First-principles data

compound, space group, case, theory, remark, result, measured
CaCu5-type YCo₅, -, ε_biax = -0.5% in the (0001) plane, DFT (LDA), -, magnetic moment per atom 1.09 Bohr magnetons per atom, "unstrained YCo5 (CaCu5 type, P6/mmm): saturation moment per atom 1.39 μB (4.2 K)"
WMo2S4Se2, Cm, -1.5% uniaxial strain along [010], GFN1-xTB (tight binding), -, electron effective mass 0.97 m₀, -
diamond cubic elemental tin, -, -, LDA (VWN), doubtful, DOS within ~0.2 eV of EF 0.103 states/eV per atom, -
ordered CdSnAs₀.₅P₁.₅, "Cm, #8", -, DFT-PBE, -, ΔHf -0.10 eV atom⁻¹, -
Hf1 Pt1 Se4, "P2/m, #10", -, PBE+D3(BJ), -, GH 22.84 GPa; isotropic Young's modulus in the Voigt–Reuss–Hill (VRH) scheme 57.42 GPa, -
Al2 Ir1 Pt1, "P4/mmm, #123", -, MACE-MPA-0 (machine-learned potential), -, bulk elastic modulus 242 GPa, -
ordered NaCl₀.₅Br₀.₅, "P4/mmm, #123", -, DFT (LDA), -, cell volume per atom 21.4 Å³/atom, -
3R-MoSSe, "R3m, #160", -, DFT-PBE, -, calculated band gap 0.69 eV, "MoSSe (P3m1): optical gap 1.78 eV (film, 1 layer, 0 K, photoluminescence of the neutral exciton)"
Mo1 Ni2 Sn1, "Fm3̄m, #225", "(001) plane strained biaxially by +1.5%, remaining dimensions unchanged", LDA (VWN), -, DOS within ~0.2 eV of EF 1.307 states/eV per atom; mean magnitude of the group velocity on the Fermi surface 2.175 10⁵ m/s; spin polarisation in the vicinity of the Fermi level 22.36 %; maximum spin magnetic moment on a single atom 0.450 μ_B, -
Hf1 Mo3 N4, "C2/m, #12", -, DFT-PBE, -, calculated band gap 0.00 eV, -
Al1 Ga3 N5 P1 Sc2, "P3, #143", -, GW (G0W0@PBE), -, "calculated direct gap Eg,dir 3.456 eV", -
Cd1 Ga2 Li1, "P2/m, #10", -, DFT-r2SCAN, -, cell volume per atom 17.7 Å³/atom, -